Experiment gives Ga0.5In0.5As (alloy) a band gap of 0.8 eV (polycrystal, 100 K, direct, n = 5e16 to 2.5e18 cm-3, photoconductivity). At the GGA-PBEsol level, InGaAs$_{2}$ [P3m1] shows a theoretical band gap of 0.00 eV. At the HSE level, SrGeF$_{6}$ [Fm-3m] shows a theoretical band gap of 8.68 eV. According to GGA-PBEsol, NiPd5In4 [C2/m] has a theoretical band gap of 0.00 eV. At the r²SCAN level, ZrTa$_{2}$Zn$_{3}$ [P4/mmm] shows a theoretical band gap of 0.00 eV. According to HSE, Sc4RuCo [I422] has a theoretical band gap of 0.00 eV. At the DD-RSH-CAM level, Cd$_{3}$STe$_{2}$ [Imm2] (-3% (001) biaxial strain) shows a theoretical band gap of 1.36 eV. According to GGA-PBEsol, AgCuIn2S4 [I-42m] (+3.38% shear strain between [001] and [110]) has a theoretical band gap of 0.00 eV. At the DD-RSH-CAM level, K$_{2}$PbTa$_{2}$O$_{7}$ [I4/mmm] shows a theoretical band gap of 4.49 eV. Experiment gives unstrained In2Ge2O7 (C2/m) a band gap of 4.43 eV. According to PBE0-1/3, thortveitite-type In2Ge2O7 [C2/m] (-1.2% biaxial strain in the (100) plane) has a theoretical band gap of 5.55 eV. According to HISS, V$_{3}$SiO [Cmcm] has a theoretical band gap of 0.00 eV. According to N12-SX, KNaNpCl$_{6}$ [Cm] has a theoretical band gap of 3.69 eV. At the HSE level, Al$_{2}$PSb [Fdd2] (ordered I-42d structure) shows a theoretical band gap of 1.81 eV. According to GGA-PBEsol, BeAs2 [C2/c] (+0.8% biaxial strain in the (001) plane) has a theoretical band gap of 0.25 eV. In experiments on ZnSnO3 (R-3), the optical gap is 3.7 eV (at an unstated temperature, by optical absorption). According to GGA-PBEsol, ZnSnO$_{3}$ [P4/mbm] has a theoretical band gap of 0.36 eV. According to HSEsol, C$_{8}$H$_{6}$N$_{2}$O$_{2}$S$_{4}$ [P-1] (external pressure of 6 GPa) has a theoretical band gap of 1.24 eV. According to r²SCAN, TiNiSi$_{3}$ [Cmmm] (in the ZrNiSi$_{3}$ lattice) has a theoretical band gap of 0.00 eV. According to HSE, Ba$_{2}$AgSbO$_{6}$ [I4/m] has a theoretical band gap of 2.07 eV. At the HSEsol level, Ba3CaS4 [P4/mmm] shows a theoretical band gap of 2.93 eV. According to r2SCAN+rVV10, Rh$_{4}$AuIn$_{3}$ [P4/mmm] has a theoretical band gap of 0.00 eV. According to HSE06+D3, C$_{4}$H$_{2}$N$_{4}$S$_{4}$ [C2/c] has a theoretical band gap of 4.55 eV. At the r2SCAN+SOC level, LiFeSe2 [R-3m] shows a theoretical band gap of 0.00 eV. According to PBEsol0, TlSeO2F [P21/m] (on the lattice of KSeO2F) has a theoretical band gap of 4.24 eV. At the DFT-LDA level, CaFeC [P4/nmm] shows a theoretical band gap of 0.00 eV. At the B3LYP level, Cs2AgCoCl6 [P-3m1] (on the lattice of Rb2AgCoCl6) shows a theoretical band gap of 2.75 eV.